DFT results

Compound, Space group, Case, Method, Result, measured
monoclinic S2Se2SnZr, No. 8, -, r2SCAN+D3(BJ), energy of formation -1.06 eV per atom, -
tetragonal Li3O4Sb, No. 139, -, PBEsol, volume 9.2 Å³ per atom, "Li3O4Sb (P2/c): volume = 9.49 Å³/atom (293 K, diffraction)"
Sc2TeS, R3m, "+2% biaxial strain in the (10-10) plane, other dimensions held", r²SCAN, mean distance to the nearest neighbour 2.701 Å; shortest distance from Te to its first shell of neighbours 2.978 Å; longest distance from Te to its first shell of neighbours 3.031 Å, -
trigonal Al2La3O9Ti, No. 164, -, PET-OMat-S (machine-learned potential), volume 11.5 Å³ per atom, -
monoclinic CoGaLuO4, No. 8, -, r²SCAN, mean electron mass 0.40 electron masses, -
SnSi7C2Ge6, R3m, -, BEEF-vdW, volume 19.9 Å³ per atom, -
monoclinic PtTa2Te6, No. 12, -, LDA, volume 25.0 Å³ per atom, -
cubic GeSbZr6, No. 200, lattice fixed to that of Nb6GeSb, HSE06, computed band gap 0.00 eV, -